Computed values

At the B1WC level, NaZrPO5 [C2/c] shows a theoretical lowest direct bandgap of 5.761 eV.
At the GW (G0W0 from HSE06) level, Br [P21/c] shows a theoretical lowest direct bandgap of 3.199 eV.
According to DFT-LDA, C10H10F6ClN2P [C2/m] (+3% shear strain between [100] and [010]) (remark: doubtful: the differences between the cells may be largely numerical noise or rounding) has a theoretical lowest direct bandgap of 4.314 eV.
At the GW (G0W0 from HSE06) level, chalcopyrite CdGeAs2 [I-42d] (under an applied pressure of 2 GPa) shows a theoretical lowest direct bandgap of 0.833 eV. Experiment gives CdGeAs2 (chalcopyrite, I-42d) at ambient pressure a band gap of 0.53 eV (298 K).
At the HSE06 hybrid DFT level, cubic BaTiO3 [Pm-3m] (-2.4% (001) biaxial strain) shows a theoretical lowest direct bandgap of 3.284 eV. Experiment gives unstrained BaTiO3 (Pm-3m) a band gap of 3.41 eV (thermal gap from high-temperature equilibrium conductivity (above 600 C), conductivity minimum vs PO2).
At the mBJ level, Ge3As2Sb [C2/m] (+1.5% (001) biaxial strain) shows a theoretical lowest direct bandgap of 0.614 eV.
According to r2SCAN+D3(BJ), C5H4N2O2 [P21/m] (under an applied pressure of 3 GPa) has a theoretical lowest direct bandgap of 2.971 eV.
At the HISS level, TaRuFeAl [F-43m] shows a theoretical lowest direct bandgap of 1.753 eV, a hole effective mass mh* harmonically averaged over directions of 0.429 mₑ, a G_VRH of 179.6 GPa, a modulus of elasticity (Hill average) of 438.0 GPa, an elastic stiffness c11 of 477.3 GPa and an elastic stiffness c12 of 151.5 GPa.
At the GFN1-xTB (tight binding) level, 33R-SiC [R3m] (at 4 GPa) shows a theoretical lowest direct bandgap of 3.042 eV. In experiments on SiC (3C, F-43m) at ambient pressure, the smallest direct gap is 6.0 eV (298 K).
At the B3PW91 level, Cs2U2O7 [C2/m] (+1.5% biaxial strain in the (001) plane) shows a theoretical lowest direct bandgap of 3.747 eV.
At the DFT (PBEsol) level, TeSe3O [P1] (under an applied pressure of 2 GPa) shows a theoretical lowest direct bandgap of 1.181 eV.
According to HSE06 hybrid DFT, scheelite-type KTcO4 ((001)-plane biaxial strain: +1.6%, cell clamped out of plane) has a theoretical lowest direct bandgap of 4.820 eV.
At the HSE06 hybrid DFT level, Ba2TiSnO6 [P4/mmm] shows a theoretical lowest direct bandgap of 3.513 eV.
According to HSE06 hybrid DFT, orthorhombic BaSiO3 ((001)-plane biaxial strain: +2.4%, cell clamped out of plane) has a theoretical lowest direct bandgap of 6.244 eV and a median photon energy of the optical transitions of 12.98 eV.
According to r2SCAN0, Mg6SnO8 [Fm-3m] (-1.5% (001) biaxial strain) has a theoretical lowest direct bandgap of 6.855 eV.
According to HSE06 hybrid DFT, GeSb2Te4 [R3m] (+2.4% uniaxial strain parallel to [11-20]) has a theoretical lowest direct bandgap of 0.397 eV.
According to DFT (PBEsol), Tl3SeO4F [I4/mcm] has a theoretical lowest direct bandgap of 2.774 eV.
According to HSE06 hybrid DFT, B7N3P3As [Imm2] (at 4 GPa) has a theoretical lowest direct bandgap of 1.085 eV.
According to GW (G0W0 from r2SCAN), baddeleyite (ZrO2) has a theoretical lowest direct bandgap of 5.358 eV. When it is measured, the smallest direct gap is 5.3 eV (monoclinic, electron energy loss spectroscopy).
According to r2SCANh, Sn4SO7 [R3] (+4.5% shear strain between [0001] and [1-100]) has a theoretical lowest direct bandgap of 1.661 eV.
At the rev-vdW-DF2 level, SnS2 [R-3m] ((10-10)-plane biaxial strain: +1.5%, cell clamped out of plane) shows a theoretical lowest direct bandgap of 1.481 eV. In the lab, unstrained SnS2 (CdI2 type (C6), P-3m1) shows a smallest direct gap of 2.88 eV (direct transition, optical absorption).
According to DFT-LDA, C4H5N3O5 [P-1] has a theoretical lowest direct bandgap of 2.469 eV.
According to HSE06 hybrid DFT, CsKTeF6 [P312] (shear strain of +1.2% between the [0001] and [11-20] directions) has a theoretical lowest direct bandgap of 5.414 eV, a median photon energy of the optical transitions of 11.98 eV, a strain-induced change in total energy of -0.001 meV per atom and a shear stress component of 0.050 GPa.
At the BLYP+D3(BJ) level, SeO2Cl2 [Fdd2] (under an applied pressure of 4 GPa) (remark: doubtful: it relaxed to a cell whose proportions differ from the given one's by over 8%) shows a theoretical lowest direct bandgap of 0.899 eV.
At the r2SCAN meta-GGA level, K4LiCuAsSb [Cm] shows a theoretical lowest direct bandgap of 1.602 eV.
According to DFT-LDA, Li2CdSnS4 [I-42m] has a theoretical lowest direct bandgap of 1.804 eV. Experiment gives Li2CdSnS4 (orthorhombic, Pmn21) a band gap of 3.26 eV.
At the GW (G0W0 from r2SCAN) level, Bi3SbSe2Te4 [Pm] (+1% (010) biaxial strain) shows a theoretical lowest direct bandgap of 0.644 eV.
According to r2SCAN meta-GGA, a sheet of InSiTe3 (+3% biaxial strain in its plane) has a theoretical lowest direct bandgap of 1.131 eV.
According to DFT (PBEsol), ordered Mg0.375Cd0.625S [R3m] has a theoretical lowest direct bandgap of 1.545 eV.
At the ωB97X level, HI3 [P21/m] shows a theoretical lowest direct bandgap of 5.913 eV and a median photon energy of the optical transitions of 11.47 eV.
At the RS-DDH level, TeF6 [Im-3m] (at 6 GPa) shows a theoretical lowest direct bandgap of 10.72 eV.
At the evGW@r2SCAN level, beta-InSe [P63/mmc] (+1.2% shear strain between [1-100] and [11-20]) shows a theoretical lowest direct bandgap of 1.552 eV. In the lab, unstrained InSe (P63/mmc) shows a band gap of 1.34 eV (single crystal, 17 K, optical absorption edge).